DFT results

formula; space group; system; functional; remark; workfunction [eV]; lab value
CuGeAsSe; R3m; (11-20) surface, 5.9 Å film; DFT (r2SCAN); -; 5.29; -
GaBa4O(110) surface; Pmn2_1; slab thickness = 12.4 Å; vdW-DF3-opt2; -; 2.60; -
CoIr2Ge4; -; thin film exposing the (110) face, approximately 10 Å thick, indexed in the ordered unit cell, with Si on the outermost Ge sites; DFT (r2SCAN); -; 4.88; -
Al2Ni2CoTi; -; thin film exposing the (010) face, approximately 12 Å thick, indexed in the ordered unit cell, with Si on the outermost Al sites; DFT (r2SCAN); -; 4.91; -
YSc2Al; P4mm; (110) surface, 11.7 Å film; DFT (LDA); -; 2.76; -
CaLaCuGa; -; (110) film, about 10 Å thick, with Sr for the outermost Ca; DFT (r2SCAN); -; 2.72; -
Zr4YN4(001) surface; I4/m; slab thickness = 6.8 Å; WC; -; 1.96; -
NiMgP(100) surface; P4/nmm; slab thickness = 7.5 Å; hybrid DFT (HSE06); -; 4.32; -
PdCr2Te6; P-31m; isolated sheet, 1L; DFT (LDA); doubtful; 5.17; -
MnNi5; Cmmm; (010) surface, 5.2 Å film; DFT (r2SCAN); doubtful; 4.69; -
AlNi(11-20) surface; P3m1; slab thickness = 4.1 Å; DFT (r2SCAN); -; 4.38; AlNi (CsCl structure (B2), Pm-3m): work function 4.81 eV ((110) face, photoemission low-energy cutoff)
NbTi2Sb(110) surface; P4/mmm; slab thickness = 12.2 Å; r2SCAN+SOC; -; 4.23; -
PdMgSr; -; thin film exposing the (100) face, roughly 8 Å in thickness, outermost Pd sites occupied by Ni; hybrid DFT (HSE06); -; 3.47; -
Ir5W4Mg(110) surface; P4/mmm; slab thickness = 3.9 Å; hybrid DFT (HSE06); -; 4.61; -
Cu2RhBa(11-20) surface; R-3m; slab thickness = 6.4 Å; DFT (PBEsol); -; 3.40; -
Bi3Sb2Te2(100) surface; C2/m; slab thickness = 14.4 Å; DFT (r2SCAN); -; 4.00; -